First-principles data

monoclinic Cd2 Hg3 S6 Zn1 (Cm, monoclinic), at 4 GPa
functional: DFT (PBEsol)
V/N: 22.8 Å³ per atom

monoclinic S1 Se3 Sn4 (C2/m, monoclinic), -0.8% uniaxial strain along [001]
functional: DFT-LDA
V/N: 25.5 Å³ per atom

Rh7Au (Fm-3m)
functional: GFN1-xTB (tight binding)
V/N: 14.7 Å³ per atom

monoclinic Ag1 Br6 K2 Mn1 (C2/m, monoclinic), spins alternating (010) planes
functional: r2SCAN meta-GGA
V/N: 30.1 Å³ per atom

rhombohedral Ag1 Cl3 Mg1 (R-3, rhombohedral)
functional: DFT (PBEsol)
V/N: 21.5 Å³ per atom

D019 WCo3 (P63/mmc)
functional: DFT (PBEsol)
V/N: 11.1 Å³ per atom
experiment: volume = 11.69 Å³/atom (diffraction)

monoclinic Al2 As1 Ga4 Sb5 (C2, monoclinic), -1% biaxial strain in the (001) plane
functional: r2SCAN meta-GGA
V/N: 27.6 Å³ per atom

orthorhombic As1 Cs4 Hg2 Sb1 (Amm2, orthorhombic)
functional: DFT (PBEsol)
V/N: 43.7 Å³ per atom

rhombohedral Be2 Cd5 Se2 Te5 (R3m, rhombohedral)
functional: r2SCAN meta-GGA
V/N: 29.9 Å³ per atom

orthorhombic Bi2 O5 Sn1 (Cmc2$_1$, orthorhombic)
functional: DFT (PBEsol)
V/N: 15.5 Å³ per atom

hexagonal Hf5 Si3 (P6$_3$/mcm, hexagonal)
functional: r2SCAN meta-GGA
V/N: 18.3 Å³ per atom

orthorhombic Pd7 Pt1 Zr1 (Imm2, orthorhombic)
functional: DFT (PBEsol)
V/N: 15.1 Å³ per atom

tetragonal carbon diselenide (P4$_2$/mnm, tetragonal), at 1.5 GPa
functional: DFT-LDA
V/N: 23.1 Å³ per atom

trigonal Cl6 In1 Pb1 Sc1 (P312, trigonal)
functional: HSE06 hybrid DFT
V/N: 33.1 Å³ per atom

tetragonal Ir3 Pd5 (P4/mmm, tetragonal)
functional: SevenNet-l3i5 (machine-learned potential)
V/N: 15.1 Å³ per atom

CrRh (R-3m)
functional: vdW-DF3-opt2
remark: not the ground state; doubtful
V/N: 12.7 Å³ per atom

C2H3AuClN (P21/m), at 1.5 GPa
functional: r2SCAN+D3(BJ)+SOC
V/N: 12.5 Å³ per atom

cubic Ag1 O6 Ra2 Re1 (Fm-3m, cubic)
functional: PET-MAD-S 1.6 (machine-learned potential)
V/N: 15.8 Å³ per atom

C18H22Al2O4Se2 (P-1), at 4 GPa
functional: rVV10
V/N: 8.9 Å³ per atom
experiment: C18H22Al2O4Se2 (P-1) at ambient pressure: volume = 11.39 Å³/atom (163 K, diffraction)

orthorhombic Bi2 Ge1 S2 Te2 (Imm2, orthorhombic)
functional: r2SCAN+rVV10+SOC
V/N: 29.9 Å³ per atom

B8 magnesium telluride, +1% uniaxial strain along [1-100]
functional: MACE-MPA-0+D3(BJ) (machine-learned potential)
V/N: 25.5 Å³ per atom
experiment: unstrained MgTe (P63mc): volume = 32.42 Å³/atom (diffraction)

Ni (Im-3m)
functional: EAM (force field)
V/N: 11.0 Å³ per atom
experiment: Ni (Fm-3m): volume = 10.94 Å³/atom (293 K, diffraction)

TiTaFeCo (F-43m)
functional: EAM (force field)
V/N: 13.9 Å³ per atom

trigonal Cd2 Hg1 S3 (P3m1, trigonal)
functional: Stillinger-Weber (force field)
V/N: 24.9 Å³ per atom

tetragonal Cr1 Hf2 Ni1 (P4/mmm, tetragonal)
functional: OFR2
V/N: 15.7 Å³ per atom

Ba2ZrS2Te2 (I4/mmm), -1.5% uniaxial strain along [001]
functional: HSE06 hybrid DFT
V/N: 31.2 Å³ per atom

orthorhombic Fe1 Ge4 O4 (Ibam, orthorhombic)
functional: rev-vdW-DF2
remark: doubtful: two programs disagree under rev-vdW-DF2
V/N: 15.6 Å³ per atom

Lu2NO (Imma)
functional: SevenNet-l3i5 (machine-learned potential)
V/N: 12.9 Å³ per atom

monoclinic Mo1 Se8 Ti2 Zr1 (C2/m, monoclinic), -1.5% biaxial strain in the (100) plane
functional: r2SCAN+rVV10
V/N: 22.3 Å³ per atom

trigonal Hf6 N1 O1 (P-3, trigonal), +1% biaxial strain in the (0001) plane
functional: r2SCAN meta-GGA
V/N: 17.5 Å³ per atom

rhombohedral Pt6 Ta7 (R-3m, rhombohedral)
functional: EAM (force field)
V/N: 17.3 Å³ per atom

hexagonal Cu2 Sn1 Zr1 (P6$_3$/mmc, hexagonal), -2.4% biaxial strain in the (0001) plane
functional: DFT (PBEsol)
V/N: 16.1 Å³ per atom